At the PBE level, TaTi2N3 (Immm, #71) shows a volume of 10.0 Å3/atom. At the r2SCAN level, MnLiSi2O6 (C2/c, #15) shows a volume of 10.3 Å3/atom. According to HSE06, Au2PbF8 (I422, #97) has a volume of 17.6 Å3/atom. According to r2SCAN, Na3CuC4 (R-3m) has a volume of 18.0 Å3/atom. At the r²SCAN+rVV10 level, CsAc2CuSe6 (C2/m) shows a volume of 31.2 Å3/atom. According to r²SCANh, Ba2CaPoO6 (C2/m) has a volume of 15.7 Å3/atom. According to r2SCAN, SnAlCuS4 (Cmcm, #63) has a volume of 20.2 Å3/atom. At the r2SCAN level, AgCu3Co4O12 (Im-3) shows a volume of 8.8 Å3/atom. According to r²SCAN+rVV10, Zr2TeBr6 (C2/m, #12) has a volume of 32.2 Å3/atom. At the r2SCAN level, Li2AgB2 (R-3m) shows a volume of 11.8 Å3/atom. According to r2SCAN, Ni3LaB2 (P6/mmm, #191) has a volume of 11.7 Å3/atom. According to r²SCAN+rVV10, CuPb2O2Cl2 (I4/mmm, #139) has a volume of 17.9 Å3/atom. According to r²SCAN+U, TaNi2Li3O6 (Fddd, #70) has a volume of 9.2 Å3/atom. At the r2SCAN level, alpha-SrGeO3 shows a volume of 16.0 Å3/atom. In the lab, it shows a volume of 15.91 Å³/atom (293 K, diffraction). According to r²SCAN+U, Co3Ba4O7 (I-43m, #217) has a volume of 17.0 Å3/atom. At the r2SCAN level, AlMgCsF6 (Imma, #74) shows a volume of 14.1 Å3/atom. According to r2SCAN, MnReSi (Pnma, #62) has a volume of 12.9 Å3/atom. At the r2SCAN level, PbRhLu (P-62m, #189) (no spin) shows a volume of 20.9 Å3/atom. At the PBE level, ThMnC (P42/mmc) shows a volume of 17.7 Å3/atom. According to r²SCAN+rVV10, LuBr2F (P63/mmc) has a volume of 22.8 Å3/atom. At the PBE level, Al2Y3Li5Si4 (Immm, #71) shows a volume of 18.3 Å3/atom. According to r²SCAN+rVV10, Fe2BaCl8 (I-4, #82) has a volume of 28.9 Å3/atom. At the r2SCAN level, Co4B3P (P21/m, #11) shows a volume of 8.7 Å3/atom. At the r2SCAN level, LaSn (Pm-3m) (no spin) shows a volume of 31.3 Å3/atom. According to r2SCAN, NbLiF6 (R-3, #148) has a volume of 13.4 Å3/atom. According to r2SCAN, FeAu(CN)3 (P21/m) has a volume of 15.7 Å3/atom. According to PBE, Ni3MnGe (P4/nmm, #129) has a volume of 12.2 Å3/atom. According to r2SCAN, In2Ag3Gd (R3m, #160) has a volume of 21.7 Å3/atom. At the r²SCAN+rVV10 level, Cs2BeCo2Te4 (P42/nnm) shows a volume of 31.6 Å3/atom. At the PBE level, GdOCl (P4/nmm, #129) shows a volume of 17.8 Å3/atom. According to r²SCAN+rVV10, TlNaK2P2 (Ibam, #72) has a volume of 27.5 Å3/atom. According to r2SCAN, Cs2Bi4S7 (C2/m) has a volume of 30.4 Å3/atom.